Calculated properties

Q: What does PBE0@PBE give for monoclinic CdZnNb2S7 (space group C2) (biaxial ε∥ = +0.75%, (001) plane)?
A: The theoretical energy band gap is 2.29 eV.

Q: What does r²SCAN give for orthorhombic BaCdOS (space group Cmcm) (in the BaZnOS lattice)?
A: The theoretical energy band gap is 2.53 eV.

Task: estimate the HSE06@PBE result for trigonal Zn8S5Se3 (space group P3m1) ([1-100] axis strained uniaxially by +2%).
Answer: theoretical energy band gap 2.41 eV

Task: estimate the PBE0 result for orthorhombic LiInBr4 (space group Cmmm).
Answer: theoretical energy band gap 3.38 eV

Q: What does GGA-PBE give for tetragonal Sr2HfSnO6 (space group P4/mmm)?
A: The theoretical energy band gap is 3.13 eV.

Task: estimate the GGA-PBE result for a nanosheet of HfTiS2Se2 (+6% equibiaxial in-plane strain).
Answer: theoretical energy band gap 0.54 eV

Task: estimate the GGA-PBEsol result for monoclinic Ga6PAs2Sb3 (space group Pm) ([010] axis strained uniaxially by +1%).
Answer: theoretical energy band gap 0.00 eV

Task: estimate the HSE06@PBE result for W2MoO9 (space group Cmmm) (-2.25% uniaxial strain along [010]).
Answer: theoretical energy band gap 1.88 eV

Q: What does HSE06@PBE give for willemite-II Si3N4?
A: The theoretical energy band gap is 5.56 eV.
When Si3N4 (amorphous) is measured, the band gap is 5.0 eV (stoichiometric).

Q: What does HSE give for trigonal HfSSe (space group P3m1) (+1.5% biaxial strain in (0001), no Poisson relaxation)?
A: The theoretical energy band gap is 1.45 eV.

Task: estimate the GGA-PBE result for orthorhombic Sc6InN7 (space group Immm) ([010] axis strained uniaxially by -1.5%).
Answer: theoretical energy band gap 0.32 eV

Task: estimate the LAK result for monoclinic Y4AlGaN6 (space group Cm) (in the In4AlGaN6 lattice).
Answer: theoretical energy band gap 2.57 eV

Q: What does GGA-PBE give for monoclinic Sc2InAlN4 (space group P2/m) ([001] axis strained uniaxially by +2.25%)?
A: The theoretical energy band gap is 1.41 eV.

Q: What does GW (G₀W₀@PBE) give for hexagonal WMoSe4 (space group P-6m2)?
A: The theoretical energy band gap is 1.21 eV.
Measurements on Mo0.5W0.5Se2 (monolayer, P63/mmc) find an optical gap of 1.65 eV (monolayer, 12 K, photoluminescence).

Task: estimate the rev-vdW-DF2 result for Sn2Ge2SSe3 (space group Pm) (+2.4% uniaxial strain along [100]) (remark: doubtful: the k-points may have missed a band edge, or a crossing of bands).
Answer: theoretical energy band gap 0.69 eV

Q: What does GW (G₀W₀@PBE) give for Sn2Ge2SeTe3 (space group Pm)?
A: The theoretical energy band gap is 0.53 eV.

Task: estimate the optB88-vdW result for rhombohedral TaSbBr (space group R3m) (pressurized to 1 GPa).
Answer: theoretical energy band gap 0.00 eV

Q: What does PBE+rVV10L give for monoclinic ZrTiGe4O12 (space group C2) (applied [001]–[010] shear of +3.6%)?
A: The theoretical energy band gap is 3.24 eV.

Task: estimate the r²SCAN result for trigonal Ga2BSb3 (space group P3m1) (pressurized to 1.5 GPa).
Answer: theoretical energy band gap 0.00 eV

Task: estimate the r²SCAN result for monoclinic InGaAs2 (space group Cm) ([010] axis strained uniaxially by +2.4%).
Answer: theoretical energy band gap 0.30 eV
Measurements on Ga0.5In0.5As (alloy, F-43m) find a band gap of 0.72 eV (polycrystal, 300 K, direct, n = 5e16 to 2.5e18 cm-3, photoconductivity).

Task: estimate the GGA-PBE result for trigonal SnPt2Se6 (space group P-3m1) ([1-100] axis strained uniaxially by -2.4%).
Answer: theoretical energy band gap 0.00 eV

Q: What does LDA give for orthorhombic BaCdOSe (space group Cmcm) (in the BaCoOSe lattice)?
A: The theoretical energy band gap is 1.20 eV.

Task: estimate the LDA result for monoclinic CSiO4 (space group P21).
Answer: theoretical energy band gap 6.25 eV

Q: What does TASK give for defect chalcopyrite CdAl2S4 (space group I-4)?
A: The theoretical energy band gap is 4.53 eV.
Experiment gives it a band gap of 4.2 eV (tetragonal, approximate).

Q: What does GGA-PBE give for orthorhombic Ru2IrNi (space group Pmm2) ([100] axis strained uniaxially by +1%)?
A: The theoretical energy band gap is 0.00 eV.

Q: What does GGA-PBE give for rhombohedral PbSnSeTe (space group R3m) (-3.6% biaxial strain in (0001), no Poisson relaxation)?
A: The theoretical energy band gap is 0.00 eV.

Q: What does HSE06@PBE give for MgTe (space group P63mc) (at 3 GPa)?
A: The theoretical energy band gap is 3.48 eV.
Experimentally, MgTe (phase not stated) at ambient pressure has a band gap of 3.5 eV (approximate).

Task: estimate the HSE06@PBE result for orthorhombic BaGe6N8 (space group Imm2).
Answer: theoretical energy band gap 4.22 eV

Task: estimate the GGA-PBE result for SrPbTi2O6 (space group I4mm) (+0.75% uniaxial strain along [100]).
Answer: theoretical energy band gap 2.08 eV
In the lab, Pb0.5Sr0.5TiO3 (alloy) shows an optical gap of 3.55 eV (film).

Q: What does HSE06@PBE give for trigonal In3AlGa2N6 (space group P31m)?
A: The theoretical energy band gap is 1.47 eV.

Q: What does HSE06@PBE give for a nanosheet of InSe?
A: The theoretical energy band gap is 2.06 eV.

Task: estimate the r2SCAN+rVV10 result for monoclinic SnSSe (space group Cm).
Answer: theoretical energy band gap 0.71 eV
As measured, SnSSe (alloy, P-3m1) has a band gap of 1.59 eV (nanostructure, diffuse reflectance).